Task: estimate the r2SCAN meta-GGA result for AgCo3La3 [P63/m, no. 176].
Answer: average volume per atom 24 Å³ per atom

Q: What does r2SCAN meta-GGA give for HfNi6Sn [P4/mmm]?
A: The enthalpy of formation is -0.3 eV/atom.

Task: estimate the r2SCAN meta-GGA result for Sr2Cu3Si5 [Ibam].
Answer: avg. Bader charge (Sr) 1.35 e, avg. Bader charge (Cu) -0.36 e and avg. Bader charge (Si) -0.32 e

Task: estimate the r2SCAN meta-GGA result for Ir3Rh3Y2B4 [P2/m, no. 10].
Answer: shortest Ir–B bond length 2.20 Å, shortest Rh–B bond length 2.21 Å and shortest Y–B bond length 3.11 Å

Task: estimate the r2SCAN+rVV10 result for Y5HfSb6 [C2/m].
Answer: ⟨V_Bader⟩(Y) 16.7 Å3, ⟨V_Bader⟩(Hf) 16.7 Å3 and ⟨V_Bader⟩(Sb) 40.1 Å3

Q: What does r2SCAN meta-GGA give for K4AcNp3O12 [Im-3m]?
A: The E_hull is 44 meV per atom, the E_coh per atom is 5.64 eV/atom, the density is 6.42 g/cm3 and the E_form (SOC) is -2.973 eV/atom.

Task: estimate the r2SCAN meta-GGA result for SnGa2In2 [C2/m, no. 12].
Answer: enthalpy of formation 0.1 eV/atom

Q: What does r2SCAN meta-GGA give for AgBaF5 [P-1, no. 2]?
A: The VB1–VB2 splitting is 0.14 eV.

Task: estimate the r2SCAN meta-GGA result for ZnCu2Mg4 [R-3m, no. 166].
Answer: worst-axis resistivity scaling figure of merit ρ0 × λ 13.1 ×10⁻¹⁶ Ω m²

Q: What does r2SCAN meta-GGA give for Ag6BaAs2 [P4/mmm, no. 123]?
A: The C11 is 106 GPa, the C12 is 18.8 GPa, the C13 is 57.0 GPa, the C33 is 80.4 GPa, the C44 is 25.9 GPa and the C66 is 12.9 GPa.

Task: estimate the r2SCAN meta-GGA result for Ga2ZnAg9 [P4/mmm, no. 123].
Answer: Ag 4d contribution to N(EF) in states per eV per Ag atom 0.051, Zn 3d contribution to N(EF) in states per eV per Zn atom 0.004, Ga 4s contribution to N(EF) in states per eV per Ga atom 0.11 and Ga 4p contribution to N(EF) in states per eV per Ga atom 0.65

Task: estimate the r2SCAN meta-GGA result for Pd4Ca2Ge3Si [P-4m2, no. 115].
Answer: enthalpy of formation -0.7 eV/atom

Task: estimate the r2SCAN+U result for VSb3P4O16 [Pm, no. 6].
Answer: electron occupation of the 3p subshell per phosphorus atom 1.1, P 3p-band center vs. VBM (occupied states) -6.41 eV, electron occupation of the 2p subshell per oxygen atom 5.0 and O 2p-band center vs. VBM (occupied states) -4.30 eV

Q: What does r2SCAN meta-GGA give for Al11Zr4Si [Pmmm, no. 47]?
A: The free-carrier plasma energy without interband screening is 4.27 eV, the minimum unscreened plasma energy over polarizations is 3.24 eV, the lowest bulk plasmon energy is 16.63 eV, the absorptance averaged over the solar spectrum in the opaque limit is 42 %, the T_vis of a 10 nm film is 15 % and the hyperbolic window width is 0.00 eV.

Task: estimate the r2SCAN+U result for Na2CoGa2O6 [C2/m].
Answer: Curie–Weiss temperature -12 K

Q: What does r2SCAN+rVV10 give for C30H28S2 [P-1, no. 2]?
A: The average volume per atom is 10 Å³ per atom.
As measured, C30H28S2 (P-1) has a volume of 9.23 Å³/atom (123 K, diffraction).

Q: What does r2SCAN+U give for Co3YO6 [C2/m, no. 12]?
A: The electron effective mass mn* (density of states) is 3.6 m_e, the effective density of states in the conduction band at 300 K is 1.7e+20 cm⁻³, the E_CB2 − E_CB1 is 0.11 eV, the effective mass (holes) is 2.9 m_e, the density-of-states mass md* for holes is 9.8 m_e and the effective density of states for holes at T = 300 K is 7.7e+20 cm⁻³.

Task: estimate the r2SCAN+rVV10 shifted to the HSE06 gap result for DyHBr2 [R3m, no. 160].
Answer: long-wavelength refractive index 2.09, high-frequency dielectric constant 4.37, refractive index at 589 nm 2.15, long-wavelength Δn 0.073, birefringence value (Δn) at λ = 589 nm 0.087 and constringence 25

Task: estimate the r2SCAN+rVV10 result for SnTi4Te8 [R-3m, no. 166].
Answer: N(EF) including spin-orbit coupling 0.59 per eV per atom

Q: What does r2SCAN meta-GGA give for Ba2Mg4AgSn3 [P-4m2]?
A: The electron occupation of the 5p subshell per tin atom is 4.3 and the occupied Sn 5p band centre relative to EF is -1.88 eV.

Q: What does r2SCAN meta-GGA give for AgK3Ge4 [Pmmn, no. 59]?
A: The effective electron mass in the c direction is 0.46 m_e, the electron effective mass along the a axis is 0.60 m_e and the me* along b is 0.68 m_e.

Q: What does r2SCAN meta-GGA give for In3Co2La3 [C2/m, no. 12]?
A: The shortest La–Co bond length is 2.56 Å, the shortest Co–In bond length is 2.63 Å, the In–In nearest-neighbor distance is 3.34 Å and the shortest La–In bond length is 3.34 Å.

Task: estimate the r2SCAN+rVV10 result for TlCeS2 [R-3m].
Answer: enthalpy of formation -1.7 eV/atom

Q: What does r2SCAN meta-GGA give for Pt3CuSi5 [C2/c]?
A: The lightness (L*) is 72, the CIELAB red-green coordinate a* is 3, the b* is 7 and the colour coordinate C* (CIELAB) is 8.